Simulation summary

| crystal | space group | case | functional | result | lab value |
|---|---|---|---|---|---|
| monoclinic AlAs₄In₆Sb₃ | Cm, monoclinic | - | DFT-r2SCAN | lattice parameter a 7.653 angstrom; unit-cell parameter b 4.414 angstrom; unit-cell parameter c 25.43 angstrom | - |
| orthorhombic CdTe | Pmmn, orthorhombic | Al incorporated on the Cd sublattice (site 2 of 2), 1 of 12 replaced | DFT-r2SCAN | lattice parameter a 4.628 angstrom; unit-cell parameter b 14.35 angstrom; unit-cell parameter c 6.816 angstrom; ⟨d⟩ from the doped site to its 4 NNs 2.685 angstrom; change in average atomic volume -1.323 % | - |
| orthorhombic InPd₂ | Pnma, orthorhombic | Au incorporated on the Pd sublattice (site 1 of 2), 1 of 16 replaced | DFT-r2SCAN | lattice parameter a 5.657 angstrom; unit-cell parameter b 4.249 angstrom; unit-cell parameter c 8.310 angstrom; ⟨d⟩ from the doped site to its 12 NNs 2.895 angstrom; change in average atomic volume 0.741 % | - |
| In7PAs6 | P1 | Sb substituting for As (site 2 of 6), 1 in 12 | DFT-r2SCAN | lattice parameter a 4.325 angstrom; unit-cell parameter b 7.483 angstrom; unit-cell parameter c 12.95 angstrom; ⟨d⟩ from the doped site to its 4 NNs 2.783 angstrom; change in average atomic volume 1.621 % | - |
| orthorhombic AgAuGaY | Imm2, orthorhombic | - | DFT-PBEsol | lattice parameter a 4.748 angstrom; unit-cell parameter b 4.765 angstrom; unit-cell parameter c 6.726 angstrom; density 10.11 g/cm3; mean distance to the closest neighbouring atom 2.906 angstrom; mean interatomic distance between gallium and its 8 nearest neighbouring atoms 2.913 angstrom | - |
| monoclinic ordered In₀.₅Ga₀.₅P₀.₇₅Sb₀.₂₅ | Pm, monoclinic | Se incorporated on the Sb sublattice, 1 of 4 replaced | DFT-r2SCAN | lattice parameter a 7.151 angstrom; unit-cell parameter b 4.116 angstrom; unit-cell parameter c 7.187 angstrom; ⟨d⟩ from the doped site to its 4 NNs 2.632 angstrom; change in average atomic volume -0.763 % | - |
| cubic In₃Sn | Pm3̄m, cubic | - | DFT-r2SCAN | lattice parameter a 4.739 angstrom | - |
| Al₄MoTi | - | (001)-oriented film, approximately 12 Å in thickness, {001}-oriented with respect to the parent tetragonal axes | DFT-PBEsol | lattice parameter a 3.781 angstrom; unit-cell parameter b 3.989 angstrom; mean distance to the closest neighbouring atom 2.658 angstrom; thickness between the outermost atoms 10.32 angstrom | - |
| Pt4SSe2Te5 | P3m1 | - | r2SCAN+rVV10 | lattice parameter a 3.921 angstrom; unit-cell parameter c 20.71 angstrom | - |
| tetragonal ordered Ga₀.₄Al₀.₆P | I4̄m2, tetragonal | S incorporated on the P sublattice (site 1 of 3), 1 of 25 replaced | DFT-r2SCAN | lattice parameter a 3.868 angstrom; unit-cell parameter c 27.25 angstrom; ⟨d⟩ from the doped site to its 4 NNs 2.443 angstrom; change in average atomic volume -0.268 % | - |
| monoclinic CrLiO₇P₂ | P2₁, monoclinic | - | DFT-r2SCAN | lattice parameter a 4.790 angstrom; unit-cell parameter b 8.002 angstrom; unit-cell parameter c 6.937 angstrom | a = 4.787, b = 8.005, c = 6.909 Å (single crystal, 296 K, single-crystal X-ray diffraction, on the paper's own axes) |
| rhombohedral ordered Ag₃In₀.₅Al₀.₅ | R3̄, rhombohedral | - | DFT-r2SCAN | lattice parameter a 7.675 angstrom; unit-cell parameter c 8.565 angstrom; density 8.996 g/cm3; mean distance to the closest neighbouring atom 2.730 angstrom; min. internuclear distance 2.710 angstrom | - |